## ZnGa₂S₄ (#111), neutral Zn vacancy defect, at the Zn-rich extreme
DFT-r2SCAN results
formation energy: 3.65 eV

## Fe₃Ni (#123)
DFT-r2SCAN results
shear modulus: 82 GPa
Young's modulus: 214 GPa

## CuMg₂InS₄ (#121)
DFT-r2SCAN results
bulk modulus: 66 GPa

## Ho₆TlGa₂ (#71), (111)-oriented surface
DFT-r2SCAN results
work function: 3.52 eV

## Mg₂SeS (#166), pH: 7
a Pourbaix diagram (r2SCAN, with tabulated energies of ions and oxides) results
driving force to decompose in water at pH 7 and 1.23 V: 4.18 eV per atom
share of its atoms other than O and H that dissolve or leave as gas at pH 7 and 1.23 V: 100 %
volume of the solids with oxygen that it turns into at pH 7 and 1.23 V, over its own: 0.0

## La₃Cu₂ (#139)
DFT-r2SCAN results
formation energy: -0.09 eV per atom

## Bi₈CuIn₃Nb₄O₂₈ (#1), (010)-oriented surface
DFT-r2SCAN results
remark: may be polar
surface energy: 0.86 J/m²

## AgZn3InS5 (P1)
DFT-HSE06 results
complexity factor of the holes in HSE06: 1.3
hole mass in HSE06, in the lightest direction: 0.62 mₑ
hole mass in HSE06, in the heaviest direction: 2.59 mₑ
least vertical distance from the holes' band to the next, near its edge, in HSE06: 0.01 eV
assured complexity factor of the holes in HSE06: 1.3
assured density-of-states mass of the holes in HSE06: 1.36 mₑ

## Zr₂Co₁₇ (#166), (101̄1)-oriented surface
DFT-r2SCAN results
work function: 4.31 eV

## LaHBr (#166)
r2SCAN+D4 results
volume: 24.5 Å³ per atom

## 2H-AlN, neutral N vacancy defect
DFT-r2SCAN results
change of the net moment by a vacancy: 1 μB

## Sr₂₀LuAu₇O₃₂ (#121)
r2SCANh results
calculated band gap: 2.86 eV

## Sc2CoSn6 (Cmmm)
r2SCAN+rVV10 results
formation energy: -0.34 eV per atom

## La4Ga2O9 (P21/c)
DFT-r2SCAN results
formation energy: -3.22 eV per atom

## La₂Zn₅Al (#38)
DFT-r2SCAN results
magnetic moment: 0.00 μB per atom

## Sr2Ga2O5 (Pbca)
r2SCAN+U ΔSCF, scaled to measurement results
estimated energy of Ce³⁺'s lowest 4f-5d absorption: 3.16 eV

## NaBa₂O (#67)
DFT-r2SCAN results
formation energy: -1.43 eV per atom

## LuAgSe₂ (#19)
a search for surface states (r2SCAN+rVV10) results
remark: may differ on a face or cut of like energy
calculated reach of empty surface states into the gap: 0.00 eV
calculated reach of filled surface states into the gap: 0.00 eV
calculated part of the gap that surface states fill: 0.00 eV

## Ag2SiS3 (Cmc21), neutral Ag vacancy, Ag-rich
DFT-r2SCAN results
formation energy: 0.75 eV

## MnPt₂ (#141)
DFT-r2SCAN results
largest atomic moment: 4.06 μB
magnetisation: 0.00 T
size of the spin polarisation at Fermi level: 0.00 %
lead of parallel spins over the best other order: -94 meV per magnetic atom

## Tl₂CdSnTe₄ (#121), (310)-oriented surface
r2SCAN+rVV10 results
surface energy: 0.38 J/m²

## Fe3Al2Si4 (Cmcm)
DFT-r2SCAN results
shear modulus: 125 GPa
Young's modulus: 308 GPa

## Sr₂Au₃Cd₅ (#36)
r2SCAN+rVV10 results
magnetic moment: 0.00 μB per atom

## double perovskite Ba₂CaMoO₆, (111)-oriented surface, slab: large
the study of adsorption in HSE06+D4 (starting from r2SCAN's structures) results
adsorption energy of CO by HSE06+D4: -1.55 eV